First-principles data

According to PET-OMAD-S+D3(BJ) (machine-learned potential), Al3SbPAs (P3m1) (remark: without LO-TO splitting) has a highest optical phonon frequency at Γ of 431 cm-1.

At the MACE-MPA-0 (machine-learned potential) level, HfBi$_2$BaO$_6$ (R32, #155) (remark: without LO-TO splitting) shows a highest optical phonon frequency at Γ of 644 cm-1.

According to DFT-PBEsol, ScAg2 (P6/mmm) (at 3 GPa) (remark: without LO-TO splitting) has a highest optical phonon frequency at Γ of 192 cm-1.

According to DFT-r2SCAN, wurtzite AlN (P63mc) (+0.8% uniaxial strain along [0001]) (remark: without LO-TO splitting) has a highest optical phonon frequency at Γ of 739 cm-1. When AlN (F-43m) is measured, the highest zone-centre phonon is 646 cm⁻¹ (film, infrared spectroscopic ellipsometry).

At the DFT-PBEsol level, YScGaN3 (P3m1) (remark: without LO-TO splitting) shows a highest optical phonon frequency at Γ of 612 cm-1.

According to PET-OMAD-S (machine-learned potential), tin nitride (P31c, #159) (remark: without LO-TO splitting) has a highest optical phonon frequency at Γ of 759 cm-1.

At the BLYP level, ordered PbS$_{0.5}$Se$_{0.5}$ (P4/mmm, #123) (remark: without LO-TO splitting) shows a highest optical phonon frequency at Γ of 90 cm-1.

According to MACE-MPA-0 (machine-learned potential), ordered MgIn$_{0.5}$Ga$_{1.5}$O$_4$ (R$\bar{3}$m, #166) (remark: without LO-TO splitting) has a highest optical phonon frequency at Γ of 632 cm-1.